| Formula | Space group | Case | Method | Remark | Conduction-band effective mass [mₑ] | lab value |
|---|---|---|---|---|---|---|
| ordered Sn0.25Si0.75O2 | C2/m, No. 12 | +1% biaxial strain in the (100) plane | WC | - | 0.36 | - |
| ZnInAlO4 | Imma | - | PBEsol+D3(BJ) | - | 0.25 | - |
| alpha-Ga2O3 | R-3c, No. 167 | +1.5% uniaxial strain along [1-100] | GGA-PBE | - | 0.23 | Ga2O3 (alpha (corundum, rhombohedral), R-3c): electron mass 0.316 m_e (film, along c, infrared ellipsometry) |
| ordered W0.5Mo0.5Se2 | Pmmn, No. 59 | +1% biaxial strain in the (010) plane, other dimensions held | GFN1-xTB (tight binding) | doubtful | 0.97 | - |
| MnS | Cmc21, No. 36 | +0.75% uniaxial strain along [100] | GGA-PBEsol | doubtful | 1.26 | - |
| TeBr2 | P42/mnm, No. 136 | - | r²SCAN+D3(BJ) | - | 0.47 | - |
| PbCs2GeI6 | Fm-3m, No. 225 | +1% biaxial strain in the (001) plane | GGA-PBEsol | - | 0.12 | - |
| ordered Ge0.125Si0.875 | P-4m2, No. 115 | -3% biaxial strain in the (001) plane | r²SCAN | - | 0.40 | - |
| ordered In0.5Ga0.5S | P-3m1, No. 164 | on the lattice of InGaSe2 | PBE+D3(BJ) | - | 0.17 | - |
| Cd5PbS2Se4 | Cm, No. 8 | -1.5% uniaxial strain along [010] | GGA-PBEsol | - | 0.20 | - |
| Ba6SiGeO10 | I-42m | - | GLLB-SC | - | 0.56 | - |
| As2FeGaO6 | R3, No. 146 | - | PBE+U | - | 1.78 | - |
| MnO2 | P42nm, No. 102 | at 12 GPa | r²SCAN+rVV10 | - | 1.18 | - |
| SnCdO3 | R32, No. 155 | - | vdW-DF-cx | - | 0.14 | - |
| MgCsF3 | Pm-3m, No. 221 | -3% uniaxial strain along [111] | GGA-PBEsol | - | 0.43 | - |
| AlB7N8 | Cm, No. 8 | at 2 GPa | PBE+D3(BJ) | doubtful | 1.04 | - |
| ScInGa2O6 | P-3m1 | +3% shear strain between [0001] and [1-100] | LDA | - | 0.28 | - |
| ordered Mg0.75Zn0.25O | P3m1, No. 156 | -1.5% biaxial strain in the (11-20) plane | PBE+D4 | - | 0.31 | - |
| BaCaHfZrO6 | Pmmm | - | GGA-PBE | - | 0.51 | - |
| LuGaAl2O6 | R3 | +2.4% biaxial strain in the (10-10) plane | GGA-PBE | - | 0.35 | - |
| GeSn3Si2N8 | C2 | +0.75% biaxial strain in the (001) plane | GGA-PBEsol | - | 0.20 | - |
| ZrSiO4 | I41/amd | +1.5% biaxial strain in the (001) plane, other dimensions held | GGA-PBEsol | doubtful | 3.46 | - |
| ZnInSiN3 | Cc, No. 9 | +2.4% biaxial strain in the (001) plane, other dimensions held | r²SCAN | - | 0.23 | - |
| CdF2 | - | sheet | GGA-PBEsol | - | 0.55 | - |
| ordered Ge1.5Si1.5N4 | Imm2, No. 44 | +0.75% shear strain between [001] and [010] | PBE+D3 | - | 0.36 | - |
| AlB5N6 | Amm2 | - | GFN1-xTB (tight binding) | doubtful: it relaxed to a cell whose proportions differ from the given one's by over 8% | 1.28 | - |
| GaCuSSe | Cc, No. 9 | at 4 GPa | GGA-PBE | - | 0.11 | - |
| SnPb6Se7 | R-3, No. 148 | - | rSCAN | doubtful | 0.12 | - |
| CuLuSrS3 | Cmcm, No. 63 | - | GGA-PBE | - | 0.61 | - |
| ordered Ga0.8Al0.2Sb | I-4m2, No. 119 | - | LDA | - | 0.02 | - |
| alumotantite (TaAlO4) | - | - | GGA-PBE | - | 0.91 | - |
| MoO3 | Pna21, No. 33 | +1.5% shear strain between [001] and [010] | LDA | - | 0.47 | - |